Simulation summary

At the r2SCAN level, HgPRu2 (space group Cmcm, No. 63) shows an atomic volume of 15.6 Å³ per atom.
According to HSE12s, ThSi2-type Si2Y has an atomic volume of 19.0 Å³ per atom. In the lab, Si2Y (P6/mmm) shows a volume of 17.53 Å³/atom (diffraction).
At the HSE06 level, AgCuO4Y2 (space group P-3m1, No. 164) (superlattice period 2 + 2) shows an atomic volume of 15.9 Å³ per atom.
At the HSE06 level, AgHf4HgN2 (space group P-3m1, No. 164) (superlattice period 2 + 2) shows an atomic volume of 16.4 Å³ per atom.